When ordered ZnS₀.₅Se₀.₅ in R3m is calculated with revTPSS, the calculated maximum gap around the Fermi energy is 1.649 eV and the calculated E_gap (HOMO-LUMO) is 1.649 eV. We ran GFN1-xTB (tight binding) on As on the S site (next to 3 W) in ordered Mo₀.₅W₀.₅S₂ in P-6m2 (1 in 16) and found that its calculated maximum gap around the Fermi energy is 0.449 eV and its calculated E_gap (HOMO-LUMO) is 0.000 eV. In experiments on undoped Mo0.5W0.5S2 (alloy, P63/mmc), the band gap is 1.4 eV (photoluminescence at ambient conditions). We ran LDA on Al on the Zn site (site 3 of 4) in Mg1 O3 Zn2 in P3m1 (1 in 12) and found that its calculated maximum gap around the Fermi energy is 1.226 eV and its calculated E_gap (HOMO-LUMO) is 0.000 eV. In the lab, Mg1 O3 Zn2 (alloy, P63mc) shows a band gap of 3.99 eV (film, optical transmission). When a neutral vacant Te site (site 3 of 5) in Bi1 Sb3 Se1 Te5 in Cm (30-atom cell) is calculated with LDA, the calculated maximum gap around the Fermi energy is 0.259 eV and the calculated E_gap (HOMO-LUMO) is 0.259 eV. When a neutral native S interstitial in S1 Se1 Te1 Zn3 in P3m1 (36-atom cell) is calculated with r2SCAN+rVV10, the calculated maximum gap around the Fermi energy is 0.752 eV and the calculated E_gap (HOMO-LUMO) is 0.752 eV. When a neutral F interstitial in Ga5AlP3As3 in Pm (24-atom cell) is calculated with rSCAN, the calculated maximum gap around the Fermi energy is 1.509 eV and the calculated E_gap (HOMO-LUMO) is 0.000 eV. We ran PW91 on ordered ZnS₀.₇₅Se₀.₂₅ in P3m1 and found that its calculated maximum gap around the Fermi energy is 1.662 eV and its calculated E_gap (HOMO-LUMO) is 1.662 eV. When a neutral vacant S site (site 3 of 3) in Cd3 S3 Se1 Zn1 in P3m1 (32-atom cell) is calculated with PBEsol, the calculated maximum gap around the Fermi energy is 1.257 eV and the calculated E_gap (HOMO-LUMO) is 1.257 eV. When ferroselite (iron diselenide) is calculated with r2SCAN (remark: doubtful), the calculated maximum gap around the Fermi energy is 0.750 eV and the calculated E_gap (HOMO-LUMO) is 0.750 eV. When it is measured, the band gap is 0.9 eV. When S on the Se site in Mo1 Se1 Te1 in P6₃mc (1 in 8) is calculated with PBE+D3(BJ), the calculated maximum gap around the Fermi energy is 0.526 eV and the calculated E_gap (HOMO-LUMO) is 0.526 eV. When ScGa4Al3N8 in Pm is calculated with r2SCAN, the calculated maximum gap around the Fermi energy is 3.197 eV and the calculated E_gap (HOMO-LUMO) is 3.197 eV. When niobium mononitride in I4₁md is calculated with LDA, the calculated maximum gap around the Fermi energy is 0.287 eV and the calculated E_gap (HOMO-LUMO) is 0.287 eV. When NbN (Fm-3m) is measured, the band gap is 0 eV (a metal, no gap).